DFT results

Li₂ZnGe (space group F4̄3m, cubic)
functional: PET-MAD-S 1.6 (machine-learned potential)
volume: 14.0 Å³ per atom
expt.: volume 14.28 Å³/atom (diffraction)

NbWS₄ (space group Pmmn, orthorhombic)
functional: PBE+D3(BJ)
volume: 18.0 Å³ per atom

In₄Ga₂As₅P (space group Cm, monoclinic)
functional: r2SCAN
volume: 26.0 Å³ per atom

4H-tin diselenide
functional: RPBE+D3
volume: 27.1 Å³ per atom
expt.: SnSe2 (P-3m1): volume 25.64 Å³/atom (diffraction)

Ba₃MgZn₂B₃O₉F₃ (space group R3, rhombohedral)
functional: SevenNet-l3i5 (machine-learned potential)
volume: 14.2 Å³ per atom

AlIn₅P₃As₃ (space group Cm, monoclinic)
functional: PET-OMat-S (machine-learned potential)
volume: 26.9 Å³ per atom

L11 NiCu
functional: PBEsol
volume: 10.7 Å³ per atom

InGaAlP₃ (space group P3m1, trigonal)
functional: MACE-MPA-0 (machine-learned potential)
volume: 22.7 Å³ per atom

LiGe₂N₃ (space group Cmc2₁, orthorhombic)
functional: PBEsol
volume: 11.1 Å³ per atom

PdTa₂S₂Se₄ (space group Cm, monoclinic)
functional: PBE+D3(BJ)
volume: 20.4 Å³ per atom

Ba2TiNbO6 (space group Fm-3m)
functional: PBEsol
volume: 13.1 Å³ per atom

RuNiGeSi (space group P2₁, monoclinic)
functional: PET-OMat-S (machine-learned potential)
volume: 13.0 Å³ per atom

indium antimonide
functional: LDA
volume: 33.7 Å³ per atom
expt.: volume 34.12 Å³/atom (diffraction)

WC-type vanadium nitride
functional: SevenNet-l3i5 (machine-learned potential)
volume: 8.6 Å³ per atom
expt.: VN (Fm-3m): volume 8.82 Å³/atom (293 K, diffraction)

SnPbGe2 (space group Pm)
functional: r2SCAN
volume: 30.1 Å³ per atom

PbCdI₄ (space group P2/m, monoclinic)
functional: PBE+D3(BJ)
volume: 38.6 Å³ per atom

Al3As2P (space group Imm2)
functional: PET-OMat-S (machine-learned potential)
volume: 22.6 Å³ per atom

cubic titanium carbide
functional: r2SCAN
volume: 10.2 Å³ per atom
expt.: volume 10.13 Å³/atom (diffraction)

Ti₂NbVO₈ (space group Cmm2, orthorhombic)
functional: PBEsol
volume: 10.6 Å³ per atom

β-gallium(II) sulfide
functional: PBE+D3
volume: 22.2 Å³ per atom
expt.: volume 21.57 Å³/atom (diffraction)

BeSnAs2 (space group R3m)
functional: LDA
volume: 21.5 Å³ per atom

Cd₄SeS₃ (space group P4̄3m, cubic)
functional: PET-OMAD-S (machine-learned potential)
volume: 25.5 Å³ per atom

FePt2Ni (space group Pmm2)
functional: EAM (force field)
volume: 12.5 Å³ per atom

Hf2ZrMoPb2 (space group Immm)
functional: PBEsol
volume: 21.7 Å³ per atom

In₂AlGaP₄ (space group Pm, monoclinic)
functional: WC
volume: 23.1 Å³ per atom

SnGeSeTe (space group Pm)
functional: LDA
volume: 25.6 Å³ per atom

TaNbMoWSe₈ (space group Pmm2, orthorhombic)
functional: optB88-vdW
volume: 22.3 Å³ per atom

B₂NP (space group R3m, rhombohedral)
functional: PET-OMAD-S (machine-learned potential)
volume: 8.7 Å³ per atom

SnGeSb4Se4Te4 (space group Cm)
functional: rVV10
volume: 30.7 Å³ per atom

NaBiS2 (space group R-3m)
functional: optB88-vdW
volume: 24.5 Å³ per atom

YInGaAlN₄ (space group Cm, monoclinic)
functional: PBEsol
volume: 13.7 Å³ per atom

Bi₄AsSe₄Br (space group C2/m, monoclinic)
functional: PBE+D3(BJ)
volume: 28.4 Å³ per atom